Calculated properties

formula; space group; case; method; result; measured
PbLuCuSe2S; Pnma; -; r²SCAN; static k value 19.9; -
BaHgO2; R-3m; -; DD-r²SCANH with spin-orbit coupling; excess of the smallest direct bandgap over the fundamental bandgap at the DD-r2SCANH level 0.00 eV; -
hexagonal Ca₂NO₆H₃; P-62m; -; r²SCAN; V/N 9.6 Å^3/atom; -
trigonal MoTeSO₈; P3m1; -; r²SCAN+D4; V/N 12.9 Å^3/atom; -
monoclinic AlHgCuSe₃; Cm; -; HSE; net magnetization 0.00 μB per atom; -
tetragonal Au₂AgY₂; I4/mmm; -; GGA-PBEsol; "mean linear thermal expansion coefficient at room temperature (full QHA, PBEsol) 15.2 ppm/K; fraction of the positive thermal expansion canceled by negative-Grüneisen modes at room temperature (PBEsol) 0.0 %; mismatch between the PBEsol mean linear thermal expansion coefficient at room temperature and 21 × 10⁻⁶ K⁻¹ 7.1 ppm/K"; -
hexagonal Ni₃Cs₂S₄; P6₃/mmc; temperature: 600, bands: hse06, doping: 21; Boltzmann transport with scattering in proportion to the density of states (r²SCAN's bands fitted to HSE06's, with spin-orbit coupling); "Seebeck coefficient α with DOS-proportional scattering at an n-type doping level of 10²¹ cm⁻³ and 600 K -102 μV/K; Seebeck coefficient at 600 K and a hole concentration of 10²¹ cm⁻³ with a scattering rate proportional to the density of states 91 μV/K"; -
hexagonal In₅PdLa₃; P-62m; -; r²SCAN; "mass per unit volume 7.50 g/cc; energy above the lowest-energy combination of other phases -6 meV/atom; cohesive energy (E_coh) 3.85 eV per atom; density of states at the Fermi energy 0.40 per eV per atom"; -
tetragonal ZnCN₂; P4₂/mmc; -; HSE; V/N 13.2 Å^3/atom; ZnCN2 (I-42d): volume 13.16 Å³/atom (293 K, diffraction)
cubic Ru₃PaC; Pm-3m; -; r²SCAN, from the optical spectrum; ωp,intra 3.92 eV; -
CaCu4In; F-43m; -; r²SCAN; "ħω_p (r²SCAN) 5.14 eV; r2SCAN square-wire resistivity ρ (w = 8 nm, T = 300 K) 27.9 uOhm cm; Ziman resistivity ρe-ph at T = 77 K (r²SCAN) 2.49 uOhm cm; phonon-limited (1/ρ)(dρ/dT) at room temperature from r2SCAN 0.36 % per K; Drude relaxation time at room temperature (r2SCAN) 12.7 fs; resistivity anisotropy ρ_max/ρ_min (r2SCAN) 1"; -
Rb2K2ZnSb2; R-3m; -; r²SCAN+rVV10; V/N 43.8 Å^3/atom; -
hexagonal PbRh₆GeAs₃; P-6m2; -; r²SCAN; net magnetization 0.00 μB per atom; -
La2SnSbTe2; P-4m2; -; GGA-PBEsol; "intrinsic (phonon-limited) resistivity along the easy transport direction at room temperature 44.74 uOhm cm; ρ_max/ρ_min over crystal directions 1.60; phonon-limited electrical resistivity at 77 K from the Ziman formula 11.02 uOhm cm; temperature coefficient of the phonon-limited resistivity at room temperature 0.34 % per K; Drude scattering time τ at room temperature 6.3 fs; unscreened plasma energy ħω_p calculated with the PBEsol functional 3.91 eV"; -
monoclinic NaH₃SSe; P2₁; -; a fit to the RPA's screening (on r²SCAN's bands); inverse range of the dielectric screening 1.13 Å⁻¹; -
tetragonal BeP₂O₆; I4₁/a; -; r²SCAN+rVV10; "frequency of the lowest-lying optic mode at the zone centre 34 cm⁻¹; top of the phonon spectrum at Γ with the LO–TO correction applied 1389 cm⁻¹"; -
monoclinic Hg₃BF₅; C2; -; optB86b-vdW; mass per unit volume 6.10 g/cc; -
orthorhombic V₆NbSb; Pmm2; -; GGA-PBE; "mass per unit volume 7.20 g/cc; energy above the lowest-energy combination of other phases 63 meV/atom; cohesive energy (E_coh) 5.31 eV per atom; density of states at the Fermi energy 0.77 per eV per atom"; -
CaCu5-type Ni₅Th; -; -; r²SCAN; V/N 13.7 Å^3/atom; volume 14.02 Å³/atom (diffraction)
monoclinic InAuBa₆N₂; Cm; -; r²SCAN; V/N 34.9 Å^3/atom; -
tetragonal LaAgTe₂; P-42₁m; -; r²SCAN; formation energy -1.18 eV per atom; -
NaAgSe; Pnma; -; r²SCAN+rVV10; V/N 20.9 Å^3/atom; -
tetragonal Na₃PO₄; I-42m; -; r²SCAN; "mass per unit volume 2.69 g/cc; energy above the lowest-energy combination of other phases 47 meV/atom; cohesive energy (E_coh) 4.57 eV per atom"; Na3PO4 (P-421c): cohesive energy 3550.7 kJ/mol (298 K)
trigonal Lu₅Na₁₁C₂P₂; P-3m1; -; r²SCAN; V/N 29.3 Å^3/atom; -